formula  space group  case  lab value  theory  remark  result
SrMn₂F₆  P3̄1m  neutral interstitial lithium, simulation box of 27 atoms  -  HSE06  doubtful: the moment doesn't fit the electron count, so bands are partly filled on this k-mesh  calculated widest gap near the Fermi level 4.068 eV; calculated gap between filled and empty levels 0.000 eV; net spin moment of the cell 30.75 μB; largest spin moment on one atom 4.670 μB
layered LiRhO₂  -  sodium-on-lithium substitution, substitution level 1/13  -  r²SCAN+rVV10  -  calculated widest gap near the Fermi level 1.834 eV; calculated gap between filled and empty levels 1.834 eV
LiYW₂O₈ (lithium yttrium double tungstate)  P2/c  -  -  DSH  -  calculated widest gap near the Fermi level 6.418 eV; calculated gap between filled and empty levels 6.418 eV
Mg₃Pb₅S₇Se  Cm  chlorine-on-sulfur substitution (site 7 of 7), substitution level 1/21  -  HSE06  -  calculated widest gap near the Fermi level 0.223 eV; calculated gap between filled and empty levels 0.000 eV
Rb₃ZnH₅  I4/mcm  antimony-on-zinc substitution, substitution level 1/4  -  r²SCAN+rVV10  -  calculated widest gap near the Fermi level 1.054 eV; calculated gap between filled and empty levels 0.940 eV
wolframite-type magnesium molybdate  -  antimony-on-molybdenum substitution, substitution level 1/4  undoped MgMoO4 (C2/m): band gap = 4.97 eV (single crystal, optical absorption edge)  mTASK  -  calculated widest gap near the Fermi level 2.961 eV; calculated gap between filled and empty levels 0.037 eV
Ga₃Al₂BAs₆  C2  neutral vacant aluminum site (site 1 of 2), simulation box of 72 atoms  -  PBEsol  -  calculated widest gap near the Fermi level 0.709 eV; calculated gap between filled and empty levels 0.000 eV
YAlCO  P63mc  As substituting for C, 1 in 8  -  HSE06  -  calculated widest gap near the Fermi level 1.645 eV; calculated gap between filled and empty levels 0.000 eV
wolframite-type nickel(II) molybdate  -  zirconium-on-nickel substitution, substitution level 1/4  undoped NiMoO4 (P2/c): band gap = 1.7 eV (polycrystal, 295 K, optical reflectance edge)  M06-SX  not the ground state; doubtful  calculated widest gap near the Fermi level 1.808 eV; net spin moment of the cell 4 μB; largest spin moment on one atom 1.742 μB
SrZrO₃ (strontium zirconium trioxide)  Pnma  bismuth-on-strontium substitution, substitution level 1/8  -  HSE06  -  calculated widest gap near the Fermi level 3.001 eV; calculated gap between filled and empty levels 1.757 eV; net spin moment of the cell 1 μB
Al₂TeSe₄  I4/m  -  -  evGW0@PBEsol  -  calculated widest gap near the Fermi level 2.414 eV; calculated gap between filled and empty levels 2.414 eV
HgZn5Se6  P1  Cu substituting for Zn (site 1 of 5), 1 in 20  -  HSE06  -  calculated widest gap near the Fermi level 1.648 eV; calculated gap between filled and empty levels 0.000 eV
BaSr3Zr4O12  Pm  Nb substituting for Zr (site 1 of 2), 1 in 8  -  r2SCAN  -  calculated widest gap near the Fermi level 3.696 eV; calculated gap between filled and empty levels 0.000 eV
CrOF₃ (chromium oxytrifluoride)  P4₁  -  -  PBEsol  doubtful  calculated widest gap near the Fermi level 2.014 eV
Pb6S2Se3Te  P-3m1  -  -  HISS  -  calculated widest gap near the Fermi level 0.947 eV; calculated gap between filled and empty levels 0.947 eV
zincblende zinc monosulfide  -  cobalt-on-zinc substitution, substitution level 1/27  undoped ZnS (cubic, F-43m): band gap = 3.68 eV (298 K)  HSE06  doubtful: the step to a band edge, which was taken from another method's bands, may not hold here  calculated widest gap near the Fermi level 3.207 eV; calculated gap between filled and empty levels 3.207 eV
Sr₂TlInI₆  R3  neutral iodine self-interstitial, simulation box of 30 atoms  -  HSE06  -  calculated widest gap near the Fermi level 2.412 eV; calculated gap between filled and empty levels 0.671 eV; net spin moment of the cell 1 μB; largest spin moment on one atom 0.332 μB
LiAgAl₂Se₄  I4̄  neutral vacant aluminum site (site 2 of 2), simulation box of 32 atoms  -  DD-PBE0  doubtful: the run may have ended in a false, metastable or unconverged electronic or spin state  calculated widest gap near the Fermi level 2.505 eV; calculated gap between filled and empty levels 0.000 eV; net spin moment of the cell 1 μB; largest spin moment on one atom 0.114 μB
In₂Al₈As₅Sb₅  P1  phosphorus-on-arsenic substitution (site 2 of 5), substitution level 1/10  -  HSE06  -  calculated widest gap near the Fermi level 1.002 eV; calculated gap between filled and empty levels 1.002 eV
MgZrF6  Fm-3m  V substituting for Zr, 1 in 4  -  r2SCAN  -  calculated widest gap near the Fermi level 3.548 eV
Ga2GeO5  Pnnm  S substituting for O (site 2 of 4), 1 in 20  -  HSE06  -  calculated widest gap near the Fermi level 3.698 eV; calculated gap between filled and empty levels 3.698 eV
GeSi4  I41/a  Sb substituting for Ge, 1 in 8  Si0.8Ge0.2 (alloy, amorphous): optical gap = 1.62 eV (film, hydrogenated (a-Si1-xGex:H), glow discharge)  optB88-vdW  -  calculated widest gap near the Fermi level 0.635 eV; calculated gap between filled and empty levels 0.000 eV
4H-germanium  -  -  -  r²SCAN0  -  calculated widest gap near the Fermi level 1.502 eV; calculated gap between filled and empty levels 1.502 eV
RbFeS₂O₈  P3̄  -  -  HSE06  not the ground state  calculated widest gap near the Fermi level 3.707 eV; calculated gap between filled and empty levels 3.707 eV; largest spin moment on one atom 4.247 μB
ilmenite-type CuVO₃  R3̄  ruthenium-on-copper substitution, substitution level 1/8  -  PBEsol  -  calculated widest gap near the Fermi level 0.325 eV; calculated gap between filled and empty levels 0.000 eV
Cd₆S₅Se  P2/m  bromine-on-sulfur substitution (site 3 of 3), substitution level 1/10  -  GAM  -  calculated widest gap near the Fermi level 0.357 eV; calculated gap between filled and empty levels 0.000 eV
Mg3Nb2O8  C2/m  -  -  r2SCAN  -  calculated widest gap near the Fermi level 4.819 eV; calculated gap between filled and empty levels 4.819 eV
K₂LaYO₄  P2/m  strontium-on-potassium substitution (site 2 of 2), substitution level 1/8  -  PBEsol  -  calculated widest gap near the Fermi level 3.288 eV; calculated gap between filled and empty levels 0.000 eV
In₃Ga₂Al₃P₈  Pm  neutral phosphorus self-interstitial, simulation box of 32 atoms  -  DD-r²SCANH  doubtful  calculated widest gap near the Fermi level 0.448 eV; net spin moment of the cell 1 μB; largest spin moment on one atom 0.201 μB
wurtzite indium monophosphide  P6₃mc  bismuth-on-indium substitution, substitution level 1/24  InP (P63mc): band gap = 1.42 eV (nanostructure, 300 K, photoluminescence)  evGW0@r²SCAN  -  calculated widest gap near the Fermi level 0.898 eV; calculated gap between filled and empty levels 0.898 eV
In₂Al₅As₆Sb  Cm  neutral arsenic-on-aluminum antisite (site 2 of 5), simulation box of 42 atoms  -  PBEsol  -  calculated widest gap near the Fermi level 0.586 eV; calculated gap between filled and empty levels 0.586 eV
LaGaSe2  Pmc21  neutral La vacancy, 32-atom cell  -  HSE06  -  calculated widest gap near the Fermi level 0.671 eV; calculated gap between filled and empty levels 0.000 eV